## TaSiC2 in P3m1
MACE-MPA-0 (machine-learned potential) results
formation energy per atom: -0.07 eV/atom

## SnSiC2 in P6_3mc, -0.75% [11-20] uniaxial strain
PBEsol results
average lateral strain: 0.144 %

## PdPt2Ni2 in Imm2
PET-OMat-S (machine-learned potential) results
V/N: 13.8 Å³/atom

## InGaPSb in Pm
PET-OMAD-S (machine-learned potential) results
formation energy per atom: -0.14 eV/atom

## CoNiAu2Sn4 in P2/m, +3% biaxial strain in the (100) plane, other dimensions held
r²SCAN results
calculated E_gap: 0.00 eV

## InScAl2N4 in Cm
PET-OMAD-S (machine-learned potential) results
remark: without LO-TO splitting
highest optical phonon frequency at Γ: 699 cm⁻¹

## InAlP2 in P-4m2
LDA (VWN) results
calculated E_gap: 1.28 eV
experimental value: Al0.5In0.5P (alloy, F-43m): smallest direct gap = 2.69 eV (film, 5 K)

## ZrMo3S8 in Pmm2, (010) in-plane biaxial strain of +1.2%
PBE+D3(BJ) results
elastic strain energy: 3.624 meV/atom
average of the two in-plane principal stresses (tension taken as positive): 2.799 GPa

## rhombohedral chromic chloride, -2.25% [11-20] uniaxial strain
rVV10 results
maximum spin magnetic moment on a single atom: 2.627 μB
elastic strain energy: 2.275 meV/atom
uniaxial normal stress (compression negative): -1.462 GPa
experimental value: unstrained CrCl3 (R-3): ordered moment = 2.86 μB (single crystal, for Cr, 5.5 K, single-crystal neutron diffraction)

## Cd2SnSiO6 in Fm-3m
LDA results
N(E) within ~0.2 eV of EF: 0.020 states/eV per atom

## CaMg2Bi2 in P-3m1, +3% uniaxial strain along [0001]
PET-MAD-S 1.6 (machine-learned potential) results
remark: without LO-TO splitting
highest optical phonon frequency at Γ: 223 cm⁻¹

## Fe3CoNi in R3m, at 1.5 GPa
MEAM (force field) results
V/N: 11.4 Å³/atom